When CuZr4Te8 in F-43m is calculated with r2SCAN+rVV10, the interband ε2 (0.5 eV) is 5.5, the interband ε2 (0.75 eV) is 10, the interband ε2 (1 eV) is 10, the interband ε2 (1.25 eV) is 14, the interband ε2 (1.5 eV) is 15 and the interband ε2 (2 eV) is 8.4.

When IrNa2O6Tl2 in C2/m, #12 is calculated with r2SCAN meta-GGA, the plasma frequency is 1.39 eV, the rms Fermi velocity is 1.92 ×10⁵ m/s, the resistivity times mean free path is 59.8 ×10⁻¹⁶ Ω m², the lowest plasma frequency is 0.33 eV, the highest plasma frequency is 1.75 eV and the resistivity times mean free path along best axis is 36.8 ×10⁻¹⁶ Ω m².

We ran r2SCAN+rVV10 on BBaSe3 in C2/m, #12 and found that its elastic constant (C46) is -1.7 GPa.

We ran r2SCAN meta-GGA on Ba2V2TeO10 in Pbca and found that its electrons per atom (filled shells, Ba 5p) is 5.9, its band centre from the valence band top (filled shells, Ba 5p) is -9.96 eV, its electrons per atom (filled shells, V 3d) is 2.9, its band centre from the valence band top (filled shells, V 3d) is -3.01 eV, its electrons per atom (filled shells, Te 5s) is 0.7 and its band centre from the valence band top (filled shells, Te 5s) is -8.74 eV.

When FeO6OsSr in P312, #149 is calculated with r2SCAN+U, the plasma frequency is 0.48 eV, the rms Fermi velocity is 0.76 ×10⁵ m/s, the resistivity times mean free path is 174 ×10⁻¹⁶ Ω m², the lowest plasma frequency is 0.46 eV, the highest plasma frequency is 0.51 eV and the resistivity times mean free path along best axis is 152 ×10⁻¹⁶ Ω m².

When m-HfO2 is calculated with HSE06 hybrid DFT, the calculated least direct gap is 5.76 eV, the calculated band gap with spin-orbit coupling is 5.69 eV and the calculated least direct gap with spin-orbit coupling is 5.76 eV. Experimentally, it has a smallest direct gap of 5.61 eV (monoclinic, powder, 300 K, diffuse reflectance) and a band gap of 6.0 eV (monoclinic, approximate).

When La5NaS8 in I-4, #82 is calculated with HSE06 hybrid DFT, the calculated band gap is 2.84 eV.

When PSi6V10 in P-31m, #162 is calculated with r2SCAN meta-GGA, the mean Bader charge (V) is 0.88 e, the mean Bader charge (Si) is -1.23 e and the mean Bader charge (P) is -1.42 e.

When AlHf6Sn in P4/mmm, #123 is calculated with r2SCAN meta-GGA, the interband ε2 (3 eV) is 15 and the interband ε2 (5 eV) is 8.6.

We ran r2SCAN meta-GGA on GeNiYb in Pnma, #62 and found that its absorption of a small sphere in water (400 to 700 nm) is 21 μm²/μm³ and its absorption of a small sphere in water (700 to 1350 nm) is 7.8 μm²/μm³.

When Rb3ScNp2S6 in C2/m is calculated with r2SCAN+rVV10, the volume is 27.1 Å³ per atom.

We ran r2SCAN meta-GGA on MgAg12Al3 in P4/mmm and found that its reflectance (450 nm) is 55 %, its reflectance (550 nm) is 78 %, its reflectance (633 nm) is 77 % and its reflectance (650 nm) is 78 %.